DFT results

Task: estimate the DFT (LDA) result for potassium zinc oxide (K₂ZnO₂) in I4/mmm, #139.
Answer: average volume per atom 18.4 Å^3/atom

Task: estimate the DFT-PBEsol result for In₂Al₂As₃Sb in R3m, #160 (+3% uniaxial strain parallel to [11̄00]).
Answer: average volume per atom 27.2 Å^3/atom

Q: What does DFT-r2SCAN give for Pb₄PtS₄Se in R3̄m, #166?
A: The average volume per atom is 24.4 Å^3/atom.

Q: What does DFT-HSE06 give for zirconium molybdenum vanadium nitride (ZrMo₄VN₆) in R3, #146?
A: The average volume per atom is 9.8 Å^3/atom.

Task: estimate the DFT-r2SCAN result for intermetallic Zr₂RuIn in P4/mmm, #123 (at a pressure of 4 GPa).
Answer: average volume per atom 19.3 Å^3/atom

Task: estimate the DFT (LDA) result for intermetallic NbNi₂Ga in P4/mmm, #123.
Answer: average volume per atom 12.4 Å^3/atom

Q: What does HISS give for intermetallic Pd₂AgAu in P2/m, #10?
A: The average volume per atom is 16.2 Å^3/atom.

Task: estimate the BLYP result for barium silver silicide (BaAgSi) in P6₃/mmc, #194.
Answer: average volume per atom 30.5 Å^3/atom

Q: What does r2SCAN50 give for magnesium manganese mercury telluride (MgMn₂Hg₂Te₅) in Imm2, #44 (remark: not the ground state)?
A: The average volume per atom is 33.4 Å^3/atom.

Q: What does DFT-HSE06 give for intermetallic ZrScAg₈ in P4/m, #83?
A: The average volume per atom is 18.1 Å^3/atom.

Q: What does MACE-MPA-0 (machine-learned potential) give for intermetallic Ta₂Nb₅ in R3̄m, #166?
A: The average volume per atom is 18.3 Å^3/atom.

Task: estimate the DFT-PBEsol result for Cu₂SnSiO₆ in Pmm2, #25 (remark: not the ground state; doubtful: it relaxed to a cell whose proportions differ from the given one's by over 8%).
Answer: average volume per atom 12.0 Å^3/atom

Q: What does DFT-HSE06 give for tin germanide (Sn₂Ge₃) in R3m, #160?
A: The average volume per atom is 27.6 Å^3/atom.

Q: What does vdW-DF-C09 give for intermetallic Y₂IrNi₃ in R3̄m, #166?
A: The average volume per atom is 15.4 Å^3/atom.

Q: What does GFN1-xTB (tight binding) give for Ga₄PAs₂Sb in I4̄, #82 (-2% uniaxial strain parallel to [110])?
A: The average volume per atom is 24.5 Å^3/atom.

Task: estimate the DFT-PBEsol result for Si₃CO₈ in P1, #1.
Answer: average volume per atom 14.1 Å^3/atom

Task: estimate the DFT-PBEsol result for Ru3AuAl4 in Pmmm.
Answer: average volume per atom 13.6 Å^3/atom

Q: What does r2SCAN+D4 give for lanthanum copper bismuth sulfide (La₂CuBiS₅) in Ima2, #46?
A: The average volume per atom is 21.7 Å^3/atom.

Task: estimate the MACE-MPA-0+D3(BJ) (machine-learned potential) result for AgAlSe2 in P-4m2 (-1.2% biaxial strain in the (001) plane).
Answer: average volume per atom 23.9 Å^3/atom
Experiment gives unstrained AgAlSe2 (I-42d) a volume of 23.83 Å³/atom (diffraction).

Q: What does TM give for Al3BP3Sb in P3m1?
A: The average volume per atom is 19.7 Å^3/atom.

Q: What does DFT-PBEsol give for intermetallic Sr₂Zn in I4/mmm, #139?
A: The average volume per atom is 35.3 Å^3/atom.

Task: estimate the MACE-MPA-0 (machine-learned potential) result for rutile vanadium(IV) oxide in P4₂/mnm, #136.
Answer: average volume per atom 10.3 Å^3/atom
In experiments on it, the volume is 9.77 Å³/atom (diffraction).

Task: estimate the DFT-r2SCAN result for ZnSnN₂ (zinc tin nitride) in R3̄m, #166.
Answer: average volume per atom 11.2 Å^3/atom

Task: estimate the PET-OMat-S (machine-learned potential) result for ruthenium nickel aluminum germanide (Ru₂Ni₄AlGe₅) in I4/mmm, #139.
Answer: average volume per atom 13.1 Å^3/atom

Task: estimate the PET-OMAD-S+D3(BJ) (machine-learned potential) result for Mg₃STe₂ in P3̄m1, #164 (+1% biaxial strain parallel to (101̄0)).
Answer: average volume per atom 22.1 Å^3/atom

Task: estimate the SCAN result for wurtzite BeO in P63mc (-1.5% biaxial strain in the (11-20) plane).
Answer: average volume per atom 6.7 Å^3/atom
Measurements on unstrained BeO (P63mc) find a volume of 6.90 Å³/atom (diffraction).

Q: What does PET-OMAD-S (machine-learned potential) give for intermetallic HfZrPd₂ in Pmmm, #47 (remark: doubtful)?
A: The average volume per atom is 18.0 Å^3/atom.

Q: What does EAM (force field) give for intermetallic Ag₃Cu in Pm3̄m, #221?
A: The average volume per atom is 16.0 Å^3/atom.

Q: What does DFT-PBEsol give for intermetallic LaPtGa₂Al in Imm2, #44?
A: The average volume per atom is 19.6 Å^3/atom.

Task: estimate the SOGGA result for BeCd3ZnTe5 in R3m.
Answer: average volume per atom 30.1 Å^3/atom

Task: estimate the CHGNet 0.3.0 (machine-learned potential) result for Pb₂SeTe in R3̄m, #166 (-1.5% biaxial strain parallel to (0001)).
Answer: average volume per atom 32.5 Å^3/atom

Q: What does DFT-PBEsol give for rubidium lutetium bromide (Rb₃LuBr₆) in R3̄, #148?
A: The average volume per atom is 39.2 Å^3/atom.